First-principles data

| formula | symmetry | system | method | remark | result | lab value |
|---|---|---|---|---|---|---|
| CuAu₃Ba₂ | No. 69 | neutral hydrogen interstitial (Hᵢ), 36 atoms/cell | r2SCAN+SOC | - | density of states within about 0.4 eV of the Fermi level 0.380 states/eV per atom | - |
| Ru₆TiSi₅ | No. 12 | neutral silicon vacancy defect (Vac_Si) (site 1 of 3), 36 atoms/cell | r2SCAN | - | mean outward shift of the defect site's first shell of neighbours 0.037 Å; largest shift of a host atom 0.091 Å | - |
| SnGe₁₄C | No. 156 | neutral germanium vacancy defect (Vac_Ge) (site 13 of 14), 48-atom supercell, elemental reference states | PBEsol | - | formation energy 0.94 eV | - |
| BeSeO | No. 198 | - | r2SCAN | - | hole mass (harmonic mean over directions) 0.794 m_e | - |
| Zn₂Sr | No. 194 | (101̄0) facet, d_slab = 5.0 Å | r2SCAN | doubtful: it includes the strain energy of another functional's geometry | surface energy 0.52 J/m2 | - |
| Ta₃Ba₂NaO₉ | No. 164 | nitrogen substituting for oxygen (N_O) (4-fold site), 1/18 substitution | HSE06 | - | density of states within about 0.4 eV of the Fermi level 0.158 states/eV per atom | - |
| ZnO | No. 87 | - | vdW-DF2 | doubtful: it includes the strain energy of another functional's geometry | formation energy -1.57 eV/atom | ZnO (P63mc): formation enthalpy = -83.17 kcal/mol (powder, 298 K, inactive, BET 0.5 m2/g) |
| Ga₂CuPdCa | No. 119 | (100) facet, d_slab = 6.4 Å | r2SCAN | doubtful | density of states within about 0.2 eV of the Fermi level 0.470 states/eV per atom | - |
| CdHgTe2 | - | Ga substituting for Hg in a sheet, 1 in 8 | r2SCAN | doubtful | work function 4.45 eV | - |
| Ag₄PtPdY₆ | No. 139 | - | r2SCAN | - | formation energy -0.61 eV/atom | - |
| Ti₃La₄O₁₂ | No. 148 | - | r2SCAN | - | computed band gap 3.42 eV | band gap = 3.9 eV (powder, diffuse reflectance) |
| SnSc₂N | No. 166 | - | PBEsol | without LO-TO splitting | highest zone-center phonon frequency 490 cm-1 | - |
| Nb6Si5 | C2/c | neutral Nb vacancy (5-fold site), 44-atom cell | HSE06 | - | density of states within about 0.4 eV of the Fermi level 0.406 states/eV per atom | - |
| PtHf₁₀Sb₅ | No. 5 | neutral antisite antimony on the hafnium sublattice (Sb_Hf) (15-fold site), 32-atom supercell, elemental reference states | r2SCAN | - | formation energy 1.79 eV | - |
| Rb₂K₄SbBi | No. 187 | barium substituting for rubidium (Ba_Rb) (next to 3 Bi and 6 K), 1/6 substitution | HSEsol | doubtful | net spin moment of the cell 1 μB | - |
| ZnPtZr₄ | No. 12 | (100) facet, d_slab = 16.3 Å | PBEsol | - | surface energy 2.21 J/m2 | - |
| ZnLa₂Ca | No. 99 | (110) facet, d_slab = 5.2 Å | PBEsol | - | surface energy 0.74 J/m2 | - |
| Li₃Cs₂Br₅ | No. 12 | tellurium substituting for bromine (Te_Br) (4-fold site), 1/15 substitution | r2SCAN+D3(BJ) | doubtful: it includes the strain energy of another functional's geometry | substitution energy 3.24 eV | - |
| LiCe2O3H | Immm | - | PBEsol+SOC | - | net magnetic moment 0.21 μB/atom | - |
| Al₃CuNb₂ | No. 194 | - | PET-OMat-S (machine-learned potential) | - | bulk modulus 142 GPa | - |
| Np2Ni2In | P4/mbm | - | PBEsol | not the ground state | volume 18.4 Å³/atom | - |
| CuCoO₃ | No. 148 | (112̄0) facet, d_slab = 4.8 Å | PBEsol | doubtful | density of states within about 0.2 eV of the Fermi level 0.575 states/eV per atom; spin polarisation near the Fermi level -40.50 %; largest spin moment on one atom 1.462 μB | - |
| VWSn | I4/mmm | (101) surface, 6.2 Å film | PBEsol | - | surface energy 2.27 J/m2 | - |
| ilmenite-type ZnSiO₃ | No. 148 | gallium substituting for zinc (Ga_Zn), 1/8 substitution | HSE06 | doubtful: it includes the strain energy of another functional's geometry | substitution energy 2.13 eV | - |
| GaPd₁₂Mg₃ | No. 123 | neutral nitrogen interstitial (Nᵢ), 32 atoms/cell | r2SCAN | - | density of states within about 0.4 eV of the Fermi level 0.700 states/eV per atom | - |
| HfCa₆Se₅S₃ | No. 42 | - | PBEsol | - | volume 25.3 Å³/atom | - |
| Ag₃Te | No. 194 | - | r2SCAN | - | volume 20.8 Å³/atom | - |
| BaTeSe₂ | No. 99 | - | r2SCAN+SOC | - | density of states within about 0.4 eV of the Fermi level 0.225 states/eV per atom | - |
| Mo₃TiS₇Se | No. 6 | neutral sulfur vacancy defect (Vac_S) (site 4 of 7), 24 atoms/cell | r2SCAN+D3(BJ) | - | mean outward shift of the defect site's first shell of neighbours 0.195 Å; largest shift of a host atom 0.431 Å | - |
| Nb5B2As | Fmmm | neutral Nb vacancy (3-fold site), 32-atom cell | r2SCAN | - | density of states within about 0.4 eV of the Fermi level 0.370 states/eV per atom | - |
| RbO2F2 | C2/m | - | r2SCAN | doubtful: it includes the strain energy of another functional's geometry | formation energy -1.03 eV/atom | - |
| Mo4Te5S3 | Cm | - | Hartree-Fock | doubtful: it includes the strain energy of another functional's geometry | energy of mixing from MoS2 and MoTe2 in the R3m structure 24.83 meV/atom | - |